Mg2SnHg2Se5 (R3m) by MACE-MPA-0 (machine-learned potential) -> formation energy from the elements -0.6 eV per atom
ZrSiC2 (P3m1), +2% biaxial strain in the (0001) plane, other dimensions held by DFT-PBEsol -> total energy per atom referenced to zero strain 11.21 meV/atom, ⟨σ∥⟩ (tension positive) 6.910 GPa
SnSe (P63/mmc) by RPA@r²SCAN (remark: doubtful: it includes the strain energy of another functional's geometry) -> total-energy difference E − E_I4/mmm 44.57 meV/atom
Ti2CrGa2 (P4/mbm) by DFT-PBEsol -> average volume per atom 15 Å3/atom
NaScW2O8 (P-3m1) by DD-r²SCANH -> calculated VBM–CBM gap 7.3 eV
SiSn (P63mc), +3% biaxial strain in the (0001) plane by DFT-PBEsol -> total energy per atom referenced to zero strain 19.41 meV/atom, ⟨σ∥⟩ (tension positive) 3.789 GPa
WTiSe4 (Cmmm) by DFT-PBEsol -> D(E) averaged from about 0.2 eV below to about 0.2 eV above EF 0.706 states/eV per atom
La3AgO6 (P2/m), on the lattice of La3CuO6 by SevenNet-0+D3(BJ) (machine-learned potential) -> GH 45.32 GPa, isotropic Young's modulus in the Voigt–Reuss–Hill (VRH) scheme 120.3 GPa, Poisson's ratio (Hill) 0.328, aggregate compressional wave velocity VP 5.021 km/s, transverse elastic wave velocity in the polycrystal 2.541 km/s, ΘD (elastic) 346.3 K
fcc argon, +0.8% biaxial strain in the (111) plane by rVV10 -> calculated smallest direct gap 8.280 eV; vs measured: unstrained Ar (Fm-3m): band gap 14.2 eV (exciton series limit in absorption and reflection)
MgZn5O6 (C222), +1.6% biaxial strain in the (010) plane by HSE06+D3(BJ) -> calculated VBM–CBM gap 2.7 eV
KSmO2 (R-3m) by MACE-MPA-0 (machine-learned potential) -> average volume per atom 18 Å3/atom
Ag8Al2P (C2/m) by DFT-PBEsol -> D(E) averaged from about 0.4 eV below to about 0.4 eV above EF 0.312 states/eV per atom
As4S3Te3, two-dimensional crystal, +3% biaxial strain in its plane by HSE06@PBE -> calculated VBM–CBM gap 1.2 eV
Mn2Hf3Si4 (C2/m), +1.5% biaxial strain in the (001) plane by OFR2 -> D(E) averaged from about 0.2 eV below to about 0.2 eV above EF 0.534 states/eV per atom
In2BiP (P-4m2) by DFT-PBEsol -> incompressibility 47 GPa
MnOs6Ga (P-6m2) by DFT-HSE06 -> formation energy from the elements 0.5 eV per atom
TiPtNi2Si4 (Pm) by LAK (remark: doubtful: it includes the strain energy of another functional's geometry) -> formation energy from the elements -0.3 eV per atom
C8H8I4 (P21/c) by rVV10 -> calculated VBM–CBM gap 2.2 eV
Tl2FeF5 (P4/mmm) by B1WC -> magnetic moment per atom 0.0 Bohr magnetons per atom
antifluorite rubidium oxide, at 1.5 GPa by WC -> average volume per atom 24 Å3/atom; vs measured: Rb2O (Fm-3m) at ambient pressure: volume 25.52 Å³/atom (diffraction)
BaVO3 (Pm-3m), +1.5% uniaxial strain along [111] by LAK -> D(E) averaged from about 0.2 eV below to about 0.2 eV above EF 0.303 states/eV per atom, spin polarisation in the vicinity of the Fermi level 99.92 %
Ag3Ni2F7 (I4/mmm), at 16 GPa by DFT-HSE06 -> magnetic moment per atom 0.3 Bohr magnetons per atom
ScAsS4 (I-4) by DFT-HSE06 (remark: doubtful: it relaxed to a cell whose proportions differ from the given one's by over 8%) -> calculated smallest direct gap 2.431 eV, reciprocal of the direction-averaged inverse hole effective mass 1.829 m0, GH 4.03 GPa, isotropic Young's modulus in the Voigt–Reuss–Hill (VRH) scheme 10.81 GPa, elastic tensor component C11 21.44 GPa, elastic tensor component C12 7.63 GPa
BaSrAu2Si2 (P-6m2) by DFT-PBEsol -> D(E) averaged from about 0.4 eV below to about 0.4 eV above EF 0.600 states/eV per atom
TiVGe2Si2 (F222) by DFT (LDA) -> formation energy from the elements -0.5 eV per atom
Ca2Pt2In (C2/c), +1% biaxial strain in the (100) plane by SevenNet-0 (machine-learned potential) -> total energy per atom referenced to zero strain 0.845 meV/atom, ⟨σ∥⟩ (tension positive) 0.562 GPa
Nb2MoSe2Te4 (P3m1) by rev-vdW-DF2 -> average volume per atom 25 Å3/atom
CoPt2Cu2Al (Fmm2), at 6 GPa by PBEsol+DMFT -> maximum long-time d-shell magnetic moment in the paramagnetic phase 0.751 μB, largest instantaneous d-electron local moment 1.552 μB, mass enhancement m*/m 1.672
BaGe7P12 (R-3), +2% biaxial strain in the (0001) plane, other dimensions held by DFT-HSE06 -> calculated VBM–CBM gap 1.6 eV; vs measured: unstrained BaGe7P12 (R-3): band gap 1.6 eV (powder, diffuse reflectance)
Cr3Mo3Ge2 (R32) by DFT (LDA) -> D(E) averaged from about 0.2 eV below to about 0.2 eV above EF 0.681 states/eV per atom
TiAg2Al5 (I4/mmm) by HSE12 -> D(E) averaged from about 0.2 eV below to about 0.2 eV above EF 0.180 states/eV per atom
Ru7Al (Fm-3m) by N12 -> average volume per atom 14 Å3/atom